We ran DFT (r2SCAN) on Fe7Ga3 (#12) and found that its lattice constant a is 13.22 Å, its lattice constant b is 3.665 Å, its lattice constant c is 5.194 Å, its density is 8.098 g/cm³, its mean distance to the nearest neighbour is 2.547 Å and its β of the conventional cell is 102.0 °.

When RhCo8 (#139) is calculated with DFT-PBEsol, the lattice constant a is 7.464 Å, the lattice constant c is 3.507 Å, the density is 9.765 g/cm³, the mean distance to the nearest neighbour is 2.428 Å and the shortest distance between two atoms is 2.412 Å.

When rhenium on the molybdenum site (Re_Mo) in TaMoSi (#189) (1-in-9 replacement) is calculated with DFT (r2SCAN), the lattice constant a is 6.900 Å, the lattice constant c is 3.310 Å, the mean distance from the doped site to its 4 nearest neighbours is 2.502 Å and the change in volume per atom is -0.433 %.

When AgGaTe2 (Pmn21) is calculated with DFT (r2SCAN), the lattice constant a is 4.448 Å, the lattice constant b is 8.885 Å, the lattice constant c is 6.281 Å, the density is 5.791 g/cm³, the mean distance to the nearest neighbour is 2.624 Å and the mean distance from Ga to its 4 nearest neighbours is 2.680 Å. In experiments on AgGaTe2 (chalcopyrite, I-42d), the density is 6.05 g/cm³ (X-ray).

We ran DFT (r2SCAN) on Cr3Pt5 (#65) and found that its lattice constant a is 7.495 Å, its lattice constant b is 7.938 Å, its lattice constant c is 3.986 Å, its density is 15.84 g/cm³, its mean distance to the nearest neighbour is 2.685 Å and its mean distance from Pt to its 12 nearest neighbours is 2.763 Å.

We ran r2SCAN+rVV10 on Ga substituting for Sn (site 1 of 4) in Mg3Sn5O8 (P4mm) (1 in 10) and found that its lattice constant a is 5.439 Å, its lattice constant c is 8.876 Å, its mean distance from the doped site to its 4 nearest neighbours is 2.043 Å and its change in volume per atom is -0.949 %.

When LaYAgZn (#216) is calculated with DFT (r2SCAN), the lattice constant a is 7.408 Å.

We ran DFT (r2SCAN) on Li substituting for Cu (site 2 of 2) in Cu3Sn (I4/mmm) (1 in 24) and found that its lattice constant a is 3.894 Å, its lattice constant c is 7.424 Å, its mean distance from the doped site to its 12 nearest neighbours is 2.733 Å and its change in volume per atom is 0.366 %.

When HfIrIn (#189) is calculated with DFT (r2SCAN), the lattice constant a is 7.690 Å, the lattice constant c is 3.246 Å, the density is 14.55 g/cm³, the mean distance to the nearest neighbour is 2.782 Å and the shortest distance between two atoms is 2.704 Å.

We ran r2SCAN+D3(BJ) on PtInF6 (C2/m) and found that its lattice constant a is 5.318 Å, its lattice constant b is 8.252 Å, its lattice constant c is 5.298 Å, its density is 6.258 g/cm³, its mean distance to the nearest neighbour is 1.998 Å and its β of the conventional cell is 104.6 °.

When niobium on the zirconium site (Nb_Zr) (site 1 of 2) in HfZr2TiN4 (#99) (1-in-8 replacement) is calculated with DFT (r2SCAN), the lattice constant a is 3.177 Å, the lattice constant c is 8.962 Å, the mean distance from the doped site to its 6 nearest neighbours is 2.252 Å and the change in volume per atom is -0.766 %.

When copper on the germanium site (Cu_Ge) (site 5 of 8) in Ge8S3Se4Te (#8) (1-in-24 replacement) is calculated with DFT-PBEsol, the lattice constant a is 6.710 Å, the lattice constant b is 3.864 Å, the lattice constant c is 26.28 Å, the mean distance from the doped site to its 3 nearest neighbours is 2.269 Å and the change in volume per atom is -0.777 %.

When Ag substituting for Ni (site 2 of 3) in Co2Pt2Ni3 (R3m) (8.33% Ag) is calculated with DFT (r2SCAN), the lattice constant a is 2.628 Å, the lattice constant c is 43.94 Å, the mean distance from the doped site to its 12 nearest neighbours is 2.649 Å and the change in volume per atom is 1.724 %.

When magnesium on the germanium site (Mg_Ge) in Y5Ge3 (#193) (1-in-12 replacement) is calculated with DFT (r2SCAN), the lattice constant a is 8.540 Å, the lattice constant c is 6.465 Å, the mean distance from the doped site to its 11 nearest neighbours is 3.279 Å and the change in volume per atom is 1.579 %.

When Sb6S4Te5 (Cm) is calculated with r2SCAN+D3(BJ), the lattice constant a is 20.29 Å, the lattice constant b is 4.115 Å, the lattice constant c is 13.41 Å, the density is 5.676 g/cm³, the mean distance to the nearest neighbour is 2.795 Å and the β of the conventional cell is 128.6 °.

When WRuB4 (#187) is calculated with DFT (r2SCAN), the lattice constant a is 2.917 Å and the lattice constant c is 7.494 Å.

When silicon on the germanium site (Si_Ge) in Mg2YCu2Ge2 (#166) (1-in-14 replacement) is calculated with DFT (r2SCAN), the lattice constant a is 4.213 Å, the lattice constant c is 24.31 Å, the mean distance from the doped site to its 3 nearest neighbours is 2.376 Å and the change in volume per atom is -0.210 %.

We ran hybrid DFT (HSE06) on Sr3Ga3Si2SbO14 (P321) and found that its lattice constant a is 8.305 Å and its lattice constant c is 5.087 Å.

We ran DFT (r2SCAN) on Cs2PdI2Cl4 (I4/mmm) and found that its lattice constant a is 8.223 Å and its lattice constant c is 8.920 Å. Measurements on it find a = 8.146, c = 8.991 Å (diffraction).

When Zr3PbO8 (#121) is calculated with hybrid DFT (HSE06), the lattice constant a is 5.123 Å and the lattice constant c is 10.61 Å.

We ran DFT-PBEsol on copper on the nickel site (Cu_Ni) (4-fold site) in Y2IrNi3Ga4 (#21) (1-in-9 replacement) and found that its lattice constant a is 5.609 Å, its lattice constant b is 5.617 Å, its lattice constant c is 10.23 Å, its mean distance from the doped site to its 4 nearest neighbours is 2.488 Å and its change in volume per atom is 0.253 %.

We ran DFT-PBEsol on Ge7C (R3m) (under -1.6% of biaxial strain in the (111) plane) and found that its lattice constant a is 7.532 Å and its lattice constant c is 9.451 Å.

We ran DFT (r2SCAN) on As substituting for P (site 2 of 3) in InAl4N2P3 (R3m) (4.76% As) and found that its lattice constant a is 3.653 Å, its lattice constant c is 44.91 Å, its mean distance from the doped site to its 4 nearest neighbours is 2.363 Å and its change in volume per atom is 0.311 %.

When Hf3N2O3 (#36) is calculated with DFT (r2SCAN), the lattice constant a is 3.939 Å, the lattice constant b is 10.62 Å and the lattice constant c is 10.71 Å.